DFT results

Calculations on Si3As3N(0001) surface (No. 176) (3.8 Å film) with r2SCAN meta-GGA yield an E_vac − E_VBM of 6.02 eV.
With GGA-PBE, we obtain for a neutral Nb-on-Ta antisite (site 1 of 2) in Ta3NbN4 (Cmm2) (32-atom cell, from the pure elements) a formation energy E_f of -0.02 eV.
Calculations on a Hg_Ga center (site 2 of 4) in InGa4AlSb6 (No. 156) (1 in 12) with GGA-PBE yield a unit-cell parameter a of 4.454 angstrom, a c lattice constant of 21.82 angstrom, an average of the 4 shortest interatomic distances from the doping site of 2.807 angstrom and a volumetric strain based on volume per atom of 0.777 %.
Calculations on MgSiO3 (No. 12) with GGA-PBEsol (remark: without LO-TO splitting) yield a highest optical phonon frequency at Γ of 992 1/cm. Experiment gives MgSiO3 (R-3) a highest zone-centre phonon of 802 cm⁻¹ (powder, 293 K, Raman spectroscopy).
Calculations on the (100) surface of CsLiBr2 (P4/nmm) (10.5 Å film) with GGA-PBE yield an average nearest-neighbour interatomic distance of 2.791 angstrom, a z_max − z_min of the slab's atomic positions of 8.198 angstrom and a minimum interatomic distance of 2.447 angstrom.
Calculations on a (010)-oriented surface of sinoite (Si2N2O) (5.5 Å film) with DFT-LDA yield a calculated band gap of 2.72 eV.
With SevenNet-l3i5 (machine-learned potential), we obtain for alpha-CdSO4 (Pmn21) an average volume per atom of 13.1 Å3/atom. In experiments on it, the volume is 12.12 Å³/atom (diffraction).
Calculations on a neutral V_S center in Mo2SSe2Te (No. 156) (24-atom cell, from the pure elements) with vdW-DF2 (remark: doubtful: it includes the strain energy of another functional's geometry) yield a formation energy E_f of 3.10 eV.